Calculated properties

HfZrCoNi (Amm2, orthorhombic), under biaxial strain of -1% in the (001) plane by PET-OMat-S (machine-learned potential) (remark: without LO-TO splitting) => top optical phonon 215 cm-1
AgAlS2 (Pna21) by r2SCAN (remark: without LO-TO splitting) => top optical phonon 462 cm-1
BaAgZn2Ga (Imm2, orthorhombic) by HSE06 (remark: without LO-TO splitting) => top optical phonon 167 cm-1
RbNa2SbO4 (I-42m, tetragonal), under biaxial strain of +1% in the (001) plane by r2SCAN (remark: without LO-TO splitting) => top optical phonon 714 cm-1
Ca2ZnAl3 (R-3m, rhombohedral) by PBEsol (remark: without LO-TO splitting) => top optical phonon 339 cm-1
TiTaSi (P4/nmm, tetragonal) by r2SCAN (remark: without LO-TO splitting) => top optical phonon 388 cm-1
HgSnSe (Cmme) by LDA (remark: without LO-TO splitting) => top optical phonon 135 cm-1
Be2Cd2SeS3 (Pm, monoclinic) by PBEsol (remark: without LO-TO splitting) => top optical phonon 568 cm-1
MgZnSi2As4 (I-4, tetragonal) by PBEsol (remark: without LO-TO splitting) => top optical phonon 386 cm-1
RbNa2NbO4 (I-42m, tetragonal) by r2SCAN (remark: without LO-TO splitting) => top optical phonon 809 cm-1
CdAg2SnTe4 (I-42m, tetragonal), using the CuAg2SnTe4 cell parameters by r2SCAN (remark: without LO-TO splitting) => top optical phonon 207 cm-1
LiCuHfBr6 (R3), +2.25% shear strain between [1-100] and [0001] by r2SCAN+D3(BJ) (remark: without LO-TO splitting) => top optical phonon 253 cm-1
TiCu2Al (Fm-3m, cubic), [110] axis strained uniaxially by +1.5% by r2SCAN (remark: without LO-TO splitting) => top optical phonon 305 cm-1
La2Pt2Hg (Immm, orthorhombic) by HSE06 (remark: without LO-TO splitting) => top optical phonon 144 cm-1
CaMgAl (Imma, orthorhombic) by HISS (remark: without LO-TO splitting) => top optical phonon 329 cm-1
Al2O3 (R3m), +3% biaxial strain in the (0001) plane by PBEsol (remark: without LO-TO splitting) => top optical phonon 730 cm-1; vs measured: unstrained Al2O3 (corundum, R-3c): highest zone-centre phonon 751 cm⁻¹ (ceramic, Raman backscattering)